Calculated properties

CoTaO₄ in C2/m, #12 / DFT-HSE06 / computed E_gap: 3.40 eV
AlPSeS₃ in P1, #1 / DFT-HSE06 / computed E_gap: 3.03 eV
Li₂PbUSe₄ in P2/m, #10 / DFT-HSE06 / computed E_gap: 1.72 eV
CuZr2S4 in Fd-3m / DFT-HSE06 / computed E_gap: 0.00 eV
GeSi₂P₄ in P4̄2m, #111 / DFT-HSE06 / computed E_gap: 0.40 eV
Cu₂CdGeTe₃Se in Cm, #8 / DFT-HSE06 / computed E_gap: 0.65 eV
Tl2MgCl3F in Immm / DFT-HSE06 / computed E_gap: 3.16 eV
BeSe (beryllium selenide) in P3̄m1, #164 / r2SCAN+rVV10 / computed E_gap: 3.40 eV [observed: BeSe (F-43m): band gap = 4.0 eV]
Ni₆PdPt₃ in P2₁/m, #11 / DFT-HSE06 / computed E_gap: 0.00 eV
Na3LiU3Se8 in R-3m / DFT-HSE06 / computed E_gap: 2.20 eV
VCr₂Ga₂ in C2/m, #12 / DFT-r2SCAN / computed E_gap: 0.00 eV
AgHgPS4 in Pc / DFT-HSE06 / computed E_gap: 2.53 eV [observed: band gap = 2.63 eV (optical band gap)]